Simulation summary

We ran r2SCAN+rVV10 on Hf3Ru2Fe (P4/mmm) and found that its DOS near EF (about ±0.2 eV) is 0.267 states/eV per atom, its spin polarisation near the Fermi level is 24.10 % and its largest on-site spin moment is 1.065 μ_B.
We ran SCAN on RaPtBr6 (R-3m) (remark: doubtful: it includes the strain energy of another functional's geometry) and found that its formation energy is -1.30 eV atom⁻¹.
As measured, unstrained BiFeO3 (R3c) has a volume of 12.47 Å³/atom (295 K, diffraction). When rhombohedral BiFeO3 ((10-10) plane strained biaxially by -1%) is calculated with PET-OMat-S (machine-learned potential), the V/N is 12.8 Å³ per atom.
When SbTe2 (C2/m) is calculated with r2SCAN, the DOS near EF (about ±0.2 eV) is 0.445 states/eV per atom.
When BaSr2CaTe4 (P2/m) (-0.5% biaxial strain in the (100) plane) is calculated with r2SCAN, the maximum first-shell Te–neighbour separation r_max is 3.419 angstrom and the strain along the (100) plane normal is 0.439 %.
When La2CdSi (Fm-3m) is calculated with PBEsol, the bulk modulus B0 is 61 GPa.
When Li6YLuAs4 (C2/m) ((100) plane strained biaxially by +3%) is calculated with r2SCAN, the lowest optical phonon frequency at Γ (imaginary shown as negative) is 75.00 cm⁻¹.
When CsNaS (P-6m2) is calculated with HSE06 (remark: without LO-TO splitting), the highest Γ-point phonon frequency is 239 cm⁻¹.
We ran vdW-DF-cx on ScInAl2N4 (P-4m2) ((001) plane strained biaxially by +0.8%) and found that its strain energy per atom is 0.764 meV atom⁻¹ and its average in-plane stress (tensile positive) is 1.203 GPa.
When MgCd2S2Te (Imm2) is calculated with PBEsol, the V/N is 26.9 Å³ per atom.
We ran PET-OMAD-S (machine-learned potential) on MgCuAl (Imma) and found that its V/N is 15.5 Å³ per atom.
In the lab, RuTi (Pm-3m) shows a volume of 14.42 Å³/atom (diffraction). We ran PET-OMAD-S (machine-learned potential) on RuTi (R-3m) and found that its V/N is 14.1 Å³ per atom.
We ran r2SCAN on SnGe7 (I-42m) and found that its DOS near EF (about ±0.2 eV) is 0.010 states/eV per atom.
We ran PBEsol on Ag2TeI4 (I4/m) ((100) plane strained biaxially by +1.6%) and found that its V/N is 35.5 Å³ per atom.
When CsAgSiC (Ama2) is calculated with MACE-MPA-0 (machine-learned potential), the Γ-point frequency of the computational cell's topmost phonon branch is 1098 cm⁻¹.
When MgScInAl (Pmmm) is calculated with HSE12s, the bulk modulus B0 is 69 GPa.
We ran rVV10 on Mo3S2SeTe3 (Cm) (remark: doubtful) and found that its electron effective mass m* is 0.63 m₀.
We ran HSE06 on Sc2CoIn (P4/mmm) ((100) plane strained biaxially by -0.5%) and found that its magnetic moment per atom is 0.28 Bohr magnetons per atom.
We ran WC on SnGeO4 (Cmmm) (+3% biaxial strain in the (001) plane, other dimensions held) and found that its computed Eg^dir is 0.474 eV.
When RhNi (P4/mmm) is calculated with PBEsol, the θD^el is 480.0 K.
When WMo3S8 (P-6m2) (+3.38% shear, axes [1-100] and [0001]) is calculated with HSE06+D3(BJ), the lowest optical phonon frequency at Γ (imaginary shown as negative) is 18.47 cm⁻¹.
We ran PBEsol on BaLaAu2Sn2 (P-3m1) (+1.5% uniaxial strain parallel to [0001]) and found that its V/N is 27.8 Å³ per atom.
We ran HSE06 on Cu8SeO3 (F-43m) and found that its computed band gap is 2.07 eV.
When RbBrF2 (R-3m) is calculated with r2SCAN+D3(BJ), the lowest optical phonon frequency at Γ (imaginary shown as negative) is 67.43 cm⁻¹, the mean high-frequency relative permittivity is 2.133, the mean long-wavelength refractive index is 1.460 and the signed birefringence (nε − nω) is 0.204.
We ran PBEsol on Be4Te3Se (Amm2) and found that its mean high-frequency relative permittivity is 6.912 and its mean long-wavelength refractive index is 2.629.
When IrRhPt10 (I4/mmm) (at 1.5 GPa) is calculated with PBEsol (remark: without LO-TO splitting), the highest Γ-point phonon frequency is 213 cm⁻¹.
We ran r2SCAN on Al3B2As5 (Imm2) (-1.5% biaxial strain in the (100) plane) and found that its strain energy per atom is 6.222 meV atom⁻¹ and its average in-plane stress (tensile positive) is -3.566 GPa.
We ran LDA on Ge2Si (I4/mcm) and found that its DOS near EF (about ±0.2 eV) is 0.395 states/eV per atom.
We ran r2SCAN on Al5PBi2Sb2 (Imm2) and found that its hole conductivity effective mass (directional harmonic mean) is 0.158 m₀.
We ran vdW-DF-cx on Cu3Si (I4/mmm) and found that its DOS near EF (about ±0.2 eV) is 0.243 states/eV per atom and its average Fermi velocity is 8.827 10⁵ m/s.
We ran r2SCAN on BaSrPd2As2 (P-3m1) and found that its DOS near EF (about ±0.2 eV) is 0.674 states/eV per atom, its isotropically averaged Drude plasma energy is 4.421 eV, its bare in-plane plasma frequency ωp,ab is 5.366 eV, its free-carrier plasma energy in the c direction is 1.027 eV, its direction-averaged ρλ is 17.50 10⁻¹⁶ Ω m² and its product of resistivity and electron mean free path in the ab plane is 12.64 10⁻¹⁶ Ω m².
When ZnTl2SnSb4 (I-42m) is calculated with MACE-MPA-0 (machine-learned potential), the lowest optical phonon frequency at Γ (imaginary shown as negative) is 34.96 cm⁻¹.